Simulation summary

When the (001) facet of Na2Cu2ZrS4 (sodium copper zirconium sulfide) (C2/m) (thickness t = 13.0 Å) is calculated with HSE06, the ionization potential is 3.26 eV.

When CoAu8 intermetallic (I4/mmm) is calculated with r2SCAN-L (remark: not the ground state), the magnetic moment is 0.18 Bohr magnetons per atom.

We ran rev-vdW-DF2 on a (101) film of Sr3Ca4 (about 9 Å thick ({710} on the underlying cubic axes)) and found that its work function φ is 2.60 eV.

When zirconium substituting for hafnium in Ba3ScHf2O9 (barium scandium hafnium oxide) (P-3m1) (1/4 substitution) is calculated with PET-OMAD-S (machine-learned potential), the ΔE_sub is 0.35 eV.

We ran r2SCAN on copper gallium telluride (P3m1) and found that its unit-cell edge length a is 4.266 Å and its c-axis lattice parameter is 7.000 Å.

When TaVNi6 intermetallic (Pmm2) is calculated with SCAN+rVV10, the density of states within about 0.4 eV of the Fermi energy is 0.719 states/eV per atom.

When the (10-10) facet of Mg2Ni3As (magnesium nickel arsenide) (P6_3/mmc) (thickness t = 12.9 Å) is calculated with r2SCAN, the calculated energy band gap is 0.00 eV.

When gallium substituting for tin in MgPbSnSe3 (magnesium lead tin selenide) (P3m1) (1/4 substitution) is calculated with HSE06 (remark: doubtful: the moment doesn't fit the electron count, so bands are partly filled on this k-mesh), the calculated occupied-unoccupied gap is 0.000 eV, the net spin magnetization integrated over the cell is 0.750 μB and the maximum atom-resolved spin moment is 0.193 μB.

When wurtzite CdTe (P63mc) is calculated with PBEsol, the atomic volume is 34.2 Å^3/atom. In experiments on CdTe (F-43m), the volume is 34.01 Å³/atom (diffraction).

We ran EAM (force field) on Ti2MoAl8Ni intermetallic (P3m1) and found that its shear modulus (VRH average) is 27.50 GPa, its modulus of elasticity (Hill average) is 73.24 GPa, its elastic modulus C11 is 108.9 GPa, its elastic modulus C12 is 50.59 GPa, its elastic modulus C13 is 55.04 GPa and its elastic modulus C33 is 114.7 GPa.

We ran BEEF-vdW on CrCuAl intermetallic (P4/nmm) and found that its density of states within about 0.4 eV of the Fermi energy is 0.484 states/eV per atom.

When the (11-20) facet of Cd5SSe3Te (R3m) (thickness t = 4.3 Å) is calculated with r2SCAN, the surface energy γ is 0.28 J m⁻².